{"compound": "YNiTiS5", "space_group": "No. 143", "method": "r2SCAN+rVV10", "volume [Å³/atom]": 19.9}
{"compound": "RbNaCoMnSe3", "space_group": "No. 36", "method": "r2SCAN", "volume [Å³/atom]": 27.3}
{"compound": "SrLaCuN2", "space_group": "I4mm", "method": "r2SCAN", "volume [Å³/atom]": 17.9}
{"compound": "MgBeH4", "space_group": "No. 63", "method": "r2SCAN", "volume [Å³/atom]": 8.9}
{"compound": "YFe2B2", "space_group": "No. 139", "method": "r2SCAN", "volume [Å³/atom]": 11.9}
{"compound": "PtSnO4(CO2)", "space_group": "Pmn21", "method": "r2SCAN+rVV10", "volume [Å³/atom]": 11.9}
{"compound": "magnesium carbodiimide", "space_group": "No. 122", "method": "r2SCAN", "volume [Å³/atom]": 7.6}
{"compound": "SrCuScF6", "space_group": "No. 2", "method": "r2SCAN", "volume [Å³/atom]": 13.7}
{"compound": "KMn2S2", "space_group": "No. 139", "method": "r2SCAN+rVV10", "volume [Å³/atom]": 20.2}
{"compound": "NiScAlS4", "space_group": "No. 62", "method": "HSE06+D3", "volume [Å³/atom]": 18.6}
{"compound": "AgTiNbO5", "space_group": "No. 12", "method": "r2SCAN", "volume [Å³/atom]": 14.0}
{"compound": "Ni9Ge", "space_group": "P-1", "method": "r2SCAN", "volume [Å³/atom]": 10.7}
{"compound": "MnZrO3", "space_group": "No. 161", "method": "r2SCAN", "volume [Å³/atom]": 12.1}
{"compound": "AlSI", "space_group": "No. 29", "method": "rev-vdW-DF2", "volume [Å³/atom]": 30.6}
{"compound": "PbFCl-type PrOCl", "space_group": "P4/nmm", "method": "r2SCAN+rVV10", "volume [Å³/atom]": 18.8, "experimental value": "volume = 18.63 Å³/atom (diffraction)"}
{"compound": "SnIrO4", "space_group": "No. 13", "method": "r2SCAN+rVV10", "volume [Å³/atom]": 11.3}
{"compound": "cupric selenide", "space_group": "No. 59", "system": "spin-restricted", "method": "r2SCAN+rVV10", "volume [Å³/atom]": 19.2, "experimental value": "CuSe (P63/mmc): volume = 19.31 Å³/atom (diffraction)"}
{"compound": "ZnMnCrTe3", "space_group": "P3m1", "method": "r2SCAN+rVV10", "volume [Å³/atom]": 25.1}
{"compound": "Mg3Al3N5", "space_group": "No. 160", "method": "HSE06", "volume [Å³/atom]": 10.9}
{"compound": "NbMoO2", "space_group": "No. 36", "method": "r2SCAN", "volume [Å³/atom]": 12.8}
{"compound": "NaAgCuAuS2", "space_group": "Cc", "method": "r2SCAN", "volume [Å³/atom]": 20.3}
{"compound": "InAsSe3", "space_group": "Pnma", "method": "r2SCAN+rVV10", "volume [Å³/atom]": 26.8}
{"compound": "Rh(BF4)F2", "space_group": "C2/m", "method": "r2SCAN", "volume [Å³/atom]": 12.6}
{"compound": "NiCr3O6", "space_group": "No. 206", "method": "r2SCAN+U", "volume [Å³/atom]": 9.8}